{"formula": "Ta5Al6", "sg": "Cmmm", "xc": "BLYP", "remark": "doubtful: it includes the strain energy of another functional's geometry", "formation energy [eV per atom]": -0.16}
{"formula": "Mg4Mo3WN8", "sg": "Imm2", "case": "-3% biaxial strain in the (001) plane, other dimensions held", "xc": "DFT (r2SCAN)", "electron effective mass [electron masses]": 0.58}
{"formula": "CoAg₃", "sg": "Pm3̄m", "xc": "MN15-L", "remark": "doubtful", "magnetic moment [μB per atom]": 0.50}
{"formula": "C₄H₁₀N₁₂O₈", "sg": "C2/c", "xc": "rVV10", "remark": "doubtful: the k-points may have missed a band edge, or a crossing of bands", "hole mass (harmonic mean over directions) [m_e]": 2.358}
{"formula": "CrV₂MoN₄", "sg": "P3̄m1", "case": "ordered, space group P3̄m1, 9% unlike pairs", "xc": "AM05", "remark": "doubtful: it includes the strain energy of another functional's geometry", "formation energy [eV per atom]": -1.10}
{"formula": "La₂SbSe", "sg": "Imma", "xc": "SevenNet-0 (machine-learned potential)", "shear modulus (Hill average) [GPa]": 20.47, "Young's modulus (Hill average) [GPa]": 54.94, "highest zone-centre vibration of the computed cell [cm⁻¹]": 141.4, "energy relative to the P4/mmm order [meV/atom]": -18.77, "Poisson's ratio (Hill average)": 0.342, "longitudinal speed of sound in a polycrystal [km/s]": 3.701}
{"formula": "beta-zirconium monosilicide", "case": "uniaxial strain ε = +0.75% along [100]", "xc": "DFT (r2SCAN)", "volume [Å³ per atom]": 17.7, "expt.": "unstrained ZrSi (Cmcm): volume 17.49 Å³/atom (diffraction)"}
{"formula": "Pd₈CuAuIn₆", "sg": "I4/mmm", "case": "uniaxial strain ε = -1.5% along [100]", "xc": "DFT-PBEsol", "density of states within about 0.4 eV of the Fermi level [states/eV per atom]": 0.342, "energy relative to the unstrained cell [meV/atom]": 0.733, "uniaxial stress, positive in tension [GPa]": -1.066}
{"formula": "C₇H₅As", "sg": "Pc", "xc": "B1WC", "calculated smallest direct gap [eV]": 3.907}
{"formula": "LuTiTaO₆", "sg": "P3̄1c", "xc": "hybrid DFT (HSE06)", "density [g/cm³]": 7.579, "mean distance to the nearest neighbour [Å]": 1.993, "lattice constant a [Å]": 5.146, "lattice constant c [Å]": 9.549, "mean distance from the Lu site to its 6 nearest neighbours [Å]": 2.269}
{"formula": "tetragonal TiIr", "case": "+3.6% [001]/[100] shear strain", "xc": "HSE12s+SOC", "density of states within about 0.2 eV of the Fermi level [states/eV per atom]": 0.596, "mean Fermi velocity [10⁵ m/s]": 5.503, "energy relative to the unstrained cell [meV/atom]": 4.653, "shear stress [GPa]": 2.974}
{"formula": "Ba₄Mg₃Zn", "sg": "P4/mmm", "case": "+2.4% biaxial strain parallel to (001), zero out-of-plane strain", "xc": "DFT (r2SCAN)", "density of states within about 0.2 eV of the Fermi level [states/eV per atom]": 0.829, "energy relative to the unstrained cell [meV/atom]": 5.439, "mean in-plane stress, positive in tension [GPa]": 0.850}
{"formula": "U₂RuGa₈", "sg": "P4/mmm", "case": "uniaxial strain ε = +2.4% along [001]", "xc": "DFT (r2SCAN)", "remark": "not the ground state; doubtful", "volume [Å³ per atom]": 18.9, "expt.": "unstrained U2RuGa8 (P4/mmm): volume 18.53 Å³/atom (diffraction)"}
{"formula": "Sc2SbSe", "sg": "R-3m", "xc": "DFT-PBEsol", "elastic Debye temperature [K]": 341.4}
{"formula": "Ni₃ZnO₇", "sg": "R3̄", "case": "-1% (0001) biaxial strain", "xc": "DD-RSH-CAM", "calculated band gap [eV]": 3.20}
{"formula": "Ni3AuSn2", "sg": "P3m1", "xc": "DFT-PBEsol", "volume [Å³ per atom]": 16.3}
{"formula": "CsGeTaS₅", "sg": "P1̄", "xc": "PET-OMAD-S (machine-learned potential)", "volume [Å³ per atom]": 26.0}
{"formula": "Ti₆RuCu", "sg": "I4/mmm", "xc": "PET-MAD-S 1.6 (machine-learned potential)", "lowest optical phonon at the zone centre (negative if imaginary) [cm⁻¹]": 120.0}
{"formula": "Ir₂Rh₄Al₃Ga₃", "sg": "Pmmm", "case": "uniaxial strain ε = +2.4% along [100]", "xc": "DFT (r2SCAN)", "energy relative to the unstrained cell [meV/atom]": 3.599, "uniaxial stress, positive in tension [GPa]": 2.849}
{"formula": "elemental iodine (I)", "sg": "I4/mmm", "xc": "vdW-DF2", "remark": "doubtful", "mean Fermi velocity [10⁵ m/s]": 10.20}
{"formula": "KNa2P", "sg": "R3m", "xc": "DFT-PBEsol", "bulk modulus [GPa]": 16}
{"formula": "dicadmium stannate (Cd₂SnO₄)", "sg": "C2/m", "xc": "hybrid DFT (HSE06)", "calculated smallest direct gap [eV]": 1.976}
{"formula": "Ga₈Si₃GeO₄", "sg": "C2", "case": "+3% biaxial strain parallel to (100), zero out-of-plane strain", "xc": "DFT-PBEsol", "calculated band gap [eV]": 0.00}
{"formula": "Fe₇Ni", "sg": "Pmmm", "case": "+1% (100) biaxial strain", "xc": "EAM (force field)", "energy relative to the unstrained cell [meV/atom]": 1.135, "mean in-plane stress, positive in tension [GPa]": 1.577}
{"formula": "RuF₂Br₂", "sg": "Cmmm", "xc": "rVV10", "remark": "not the ground state", "lattice constant a [Å]": 7.182, "lattice constant b [Å]": 7.446, "lattice constant c [Å]": 3.739, "density [g/cm³]": 4.964, "mean distance to the nearest neighbour [Å]": 2.159}
{"formula": "NaBiTi2O6", "sg": "C2/m", "xc": "HISS", "bulk modulus [GPa]": 79}
{"formula": "Zr₅SSe₉", "sg": "P3m1", "xc": "HSE06+D3", "calculated smallest direct gap [eV]": 1.684}
{"formula": "InAl₄P₂As₃", "sg": "I4̄m2", "xc": "DFT (LDA)", "shear modulus (Hill average) [GPa]": 41.11, "Young's modulus (Hill average) [GPa]": 104.6, "elastic constant C11 [GPa]": 140.6, "elastic constant C12 [GPa]": 32.40, "elastic constant C13 [GPa]": 57.93}
{"formula": "C₁₂H₁₂Br₄CuN₂", "sg": "P1̄", "xc": "r2SCAN+D3(BJ)", "lattice constant a [Å]": 6.754, "lattice constant b [Å]": 7.490, "lattice constant c [Å]": 8.418, "density [g/cm³]": 2.516, "mean distance to the nearest neighbour [Å]": 1.314, "shortest distance from Cu to its first shell of neighbours [Å]": 2.417, "expt.": "a = 6.244, b = 7.459, c = 9.59 Å (single crystal, 120 K, single-crystal X-ray diffraction, on the paper's own axes)"}
{"formula": "Sr₆Pt₂Au", "sg": "P3̄1m", "xc": "DFT-PBEsol", "lattice constant a [Å]": 7.430, "lattice constant c [Å]": 7.044, "density [g/cm³]": 5.486, "mean distance to the nearest neighbour [Å]": 2.988}
{"formula": "ThCuSbO", "sg": "P4/nmm", "xc": "DFT-PBEsol", "density of states within about 0.2 eV of the Fermi level [states/eV per atom]": 0.071}
{"formula": "YFe₂", "sg": "Fd3̄m", "xc": "HISS", "density of states within about 0.2 eV of the Fermi level [states/eV per atom]": 0.865, "spin polarisation near the Fermi level [%]": -74.21, "largest spin moment on one atom [μB]": 2.823, "expt.": "ordered moment 1.77 μB (MgCu2 type, for Fe)"}